| formula | space group | theory | thermal expansion coefficient along the c axis at 300 K from a machine-learned potential [×10⁻⁶ K⁻¹] | measured |
|---|---|---|---|---|
| lanthanum monotelluride | Fm-3m | PET-OMat, quasi-harmonic to first order, on a structure that the potential relaxed and DFT didn't | 12.6 | linear thermal expansion coefficient = 18 10⁻⁶/K (293 to 573 K, X-ray) |
| LiNi3O4 | Pm-3m | a learned potential, quasi-harmonic to first order, on a structure that the potential relaxed and DFT didn't | 11.4 | - |
| Co3Ge7 | Im-3m | a learned potential, quasi-harmonic to first order, on a structure that the potential relaxed and DFT didn't | 13.6 | - |
| zinc cobalt oxide (ZnCoO₂) | R-3m | a learned potential, quasi-harmonic to first order, on a structure that the potential relaxed and DFT didn't | 10.9 | ZnCoO2 (alloy, Fm-3m): linear thermal expansion coefficient = 14.9 10⁻⁶/K (300 to 900 K, synchrotron powder XRD) |
| Mo4Ni3Al5B4 | Pmmm | a learned potential, quasi-harmonic to first order, on a structure that the potential relaxed and DFT didn't | 9.1 | - |
| La₇Lu intermetallic | Fm-3m | a learned potential, quasi-harmonic to first order, on a structure that the potential relaxed and DFT didn't | 6.6 | - |
| MgIr₂ intermetallic | P6₃/mmc | a learned potential, quasi-harmonic to first order, on a structure that the potential relaxed and DFT didn't | 6.8 | - |
| lanthanum germanide (La₄Ge₃) | I-43d | a learned potential, quasi-harmonic to first order, on a structure that the potential relaxed and DFT didn't | 8.6 | - |
| skutterudite BaRu₄Sb₁₂ | - | a learned potential, quasi-harmonic to first order, on a structure that the potential relaxed and DFT didn't | 8.6 | - |
| zirconium tantalum aluminum boride (Zr₃Ta₂Al₃B) | P6₃/mcm | a learned potential, quasi-harmonic to first order, on a structure that the potential relaxed and DFT didn't | 6.7 | - |
| rhodium triarsenide | Im-3 | a learned potential, quasi-harmonic to first order, on a structure that the potential relaxed and DFT didn't | 5.9 | - |
| Zr5Os3H | P63/mcm | a learned potential, quasi-harmonic to first order, on a structure that the potential relaxed and DFT didn't | 6.4 | - |
| copper phosphide (Cu₂P) | Fm-3m | a learned potential, quasi-harmonic to first order, on a structure that the potential relaxed and DFT didn't | 15.4 | - |
| lanthanum hafnium antimonide (La₃HfSb₅) | P6₃/mcm | a learned potential, quasi-harmonic to first order, on a structure that the potential relaxed and DFT didn't | 9.9 | - |
| Be(CN)₂ | P-43m | a learned potential, quasi-harmonic to first order, on a structure that the potential relaxed and DFT didn't | -8.7 | - |
| barium rhodium silicide (BaRhSi₃) | I4mm | PET-OMat, quasi-harmonic to first order, on a structure that the potential relaxed and DFT didn't | 1.1 | - |